Compound, Symmetry, Case, Method, Remark, Result, experiment
rhombohedral barium bismuth oxide, R-3, "(10-10)-oriented surface, film thickness 5.3 Å", PBEsol, -, electronic DOS in a window of about ±0.2 eV centered on the Fermi energy 0.468 states/eV per atom, -
Sr2IrAuIn4, Pm, -, HISS, -, electronic DOS in a window of about ±0.4 eV centered on the Fermi energy 0.375 states/eV per atom, -
AgNCO, P21/m, -, HISS, -, calculated VBM–CBM gap 5.16 eV, -
VZn7, Fm-3m, "Ga(Zn) (next to 12 Zn), 1 in every 28 substituted", r2SCAN, doubtful, electronic DOS in a window of about ±0.4 eV centered on the Fermi energy 0.355 states/eV per atom; spin polarisation near the Fermi level -19.78 %; net magnetic moment of the simulation cell (spin only) 2.923 Bohr magnetons; max. atomic spin moment m_s 2.037 Bohr magnetons, -
Y3In3Se5S, Cm, -, r2SCAN, -, average volume per atom 28.5 A^3/atom, -
MnAg3S4, I-42m, "(100)-oriented surface, film thickness 14.0 Å", PBEsol, -, work function 5.55 eV, -
Ti4IrCo, P4/mmm, "W substituting for Ti (next to 4 Co, 1 Ir and 9 Ti), 1 in 16", MACE-MPA-0 (machine-learned potential), -, substitution energy E_sub 0.67 eV, -
MgIrZn2, I4/mmm, "(100)-oriented surface, film thickness 3.8 Å", PBEsol, -, work function 3.20 eV, -
Fe2CoPt5Ni4, P1, -, HSE06, doubtful: it includes the strain energy of another functional's geometry, ΔH_f -0.37 eV atom⁻¹, -
Li3VOF5, P1, "Fe(V), 1 in every 4 substituted", BEEF-vdW, "doubtful: the moment doesn't fit the electron count, so bands are partly filled on this k-mesh", calculated maximum gap around the Fermi energy 1.154 eV; calculated gap between the highest occupied and lowest unoccupied levels 0.027 eV, -
MgAu2Ga, P63/mmc, "(10-10)-oriented surface, film thickness 11.4 Å", HSE06, doubtful: it includes the strain energy of another functional's geometry, specific surface energy 1.29 J/m², -
TiMo3Te8, Pmm2, "F(i)⁰, simulation box of 24 atoms", vdW-DF3-opt2, -, electronic DOS in a window of about ±0.4 eV centered on the Fermi energy 0.348 states/eV per atom, -
TaVSi, Pnma, "(001)-oriented surface, film thickness 11.8 Å", HSE06, doubtful: it includes the strain energy of another functional's geometry, specific surface energy 3.17 J/m², -
Ti2InN MAX phase, -, -, r2SCAN, -, unit-cell parameter a 3.070 Å; lattice parameter c 14.02 Å, "a = 3.077, c = 14.021 Å (powder, X-ray diffraction)"
SrMoF6, P312, "Lu(Sr), 1 in every 6 substituted", r2SCAN, -, net magnetic moment of the simulation cell (spin only) 13 Bohr magnetons; max. atomic spin moment m_s 1.372 Bohr magnetons, -
FePt3, P4/mmm, "Ni(Pt) (site 2 of 2), 1 in every 24 substituted", vdW-DF2, -, electronic DOS in a window of about ±0.4 eV centered on the Fermi energy 0.973 states/eV per atom; spin polarisation near the Fermi level -0.05 %; max. atomic spin moment m_s 3.203 Bohr magnetons, -